Computed values

r²SCAN0 run on CaSi2B2O8 in Pnma finished: calculated lowest direct bandgap = 8.87 eV
HSE06 with spin-orbit coupling run on Cs2ZnGe3Se8 in P212121, on the r2SCAN+rVV10 structure finished: calculated lowest direct bandgap = 2.26 eV [observed: band gap = 2.31 eV (orthorhombic)]
DFT-r2SCAN run on potassium triborate in P21/c finished: calculated lowest direct bandgap = 5.88 eV
B3LYP run on Mg7Si4O14(OH)2 in C2 finished: calculated lowest direct bandgap = 6.73 eV
G₀W₀@HSE06 run on rutile stannic oxide, geometry: r2SCAN finished: calculated lowest direct bandgap = 3.82 eV [observed: band gap = 3.6 eV (0 K)]
an optimally tuned hybrid with spin-orbit coupling run on La2Ti2O7 in P21, on the r2SCAN structure finished: calculated lowest direct bandgap = 4.81 eV [observed: band gap = 3.8 eV (monoclinic perovskite)]
r²SCAN-L run on alpha-germanium monoselenide finished: calculated lowest direct bandgap = 1.08 eV [observed: smallest direct gap = 1.15 eV (single crystal, room-temperature absorption)]
LC-ωPBE run on Rb3Nb2AsSe11 in Cc, r2SCAN+rVV10 optimized structure finished: calculated lowest direct bandgap = 6.60 eV
B3LYP run on calcite-type vanadium(III) borate finished: calculated lowest direct bandgap = 3.03 eV
r²SCAN0 run on zinc-blende GaP in F-43m, on the r2SCAN structure finished: calculated lowest direct bandgap = 3.74 eV [observed: smallest direct gap = 2.74 eV (gap at the Γ point)]
BLYP run on Cs2ZnGe3Te8 in P212121 (remark: it relaxed far from the starting structure) finished: calculated lowest direct bandgap = 0.54 eV [observed: band gap = 1.07 eV (orthorhombic)]
GLLB-SC run on Na2ZnGe2Se6 in I4/mcm, r2SCAN+rVV10 optimized structure finished: calculated lowest direct bandgap = 2.56 eV
HSE06 with spin-orbit coupling run on Ag2GeS3 in Cmc21, geometry: r2SCAN finished: calculated lowest direct bandgap = 1.78 eV [observed: smallest direct gap = 2.13 eV (powder, UV-vis diffuse reflectance)]
an optimally tuned hybrid with spin-orbit coupling run on Ruddlesden–Popper Sr3Ti2O7, geometry: r2SCAN finished: calculated lowest direct bandgap = 4.18 eV
PBE0 run on cubic dithallium dicadmium sulfate finished: calculated lowest direct bandgap = 6.82 eV
DD-r²SCANH run on CdSb in Pbca, on the r2SCAN+rVV10 structure finished: calculated lowest direct bandgap = 0.76 eV
SCAN run on dipotassium disilicate in Cc finished: calculated lowest direct bandgap = 5.08 eV
BEEF-vdW run on Cs2Hg3I8 in Cm finished: calculated lowest direct bandgap = 1.74 eV
r²SCAN0 run on diphosphorus pentaselenide in P21/c finished: calculated lowest direct bandgap = 3.20 eV
r²SCAN0 run on sodium hydride in Fm-3m finished: calculated lowest direct bandgap = 6.94 eV
rev-vdW-DF2 run on Na2In2SiS6 in Cc finished: calculated lowest direct bandgap = 2.17 eV [observed: band gap = 3.27 eV (monoclinic)]
r²SCAN0 run on dilithium metasilicate in Cmc21 finished: calculated lowest direct bandgap = 8.82 eV
LC-ωPBE run on tetraboron carbide in Cm, geometry: r2SCAN finished: calculated lowest direct bandgap = 8.78 eV [observed: B4C (icosahedral, R-3m): band gap = 2.0 eV]
G₀W₀@r²SCAN, plus r²SCAN's shift by spin-orbit coupling run on monoclinic zinc tungsten oxide, geometry: r2SCAN finished: calculated lowest direct bandgap = 4.57 eV
B3LYP run on Ga2SnGeS6 in Fdd2 finished: calculated lowest direct bandgap = 2.24 eV
QSGW with the vertex run on rock-salt rubidium fluoride, geometry: r2SCAN finished: calculated lowest direct bandgap = 11.07 eV [observed: band gap = 10.3 eV]
evGW0 run on NaInTe2 in I4/mcm, r2SCAN+rVV10 optimized structure finished: calculated lowest direct bandgap = 2.00 eV
QSGW with the vertex run on zinc-blende GaSb in F-43m, on the r2SCAN+rVV10 structure finished: calculated lowest direct bandgap = 1.05 eV [observed: band gap = 0.7 eV (cubic, 300 K)]
DFT-r2SCAN run on potassium wolframate in C2/m finished: calculated lowest direct bandgap = 5.42 eV
DFT-HSE06 run on euclase (BeAlSiO4(OH)) finished: calculated lowest direct bandgap = 7.67 eV
r²SCANh run on Rb2Zn3(SeO3)4 in P21/c finished: calculated lowest direct bandgap = 5.48 eV
SCAN run on copper diphosphide in P21/c finished: calculated lowest direct bandgap = 1.08 eV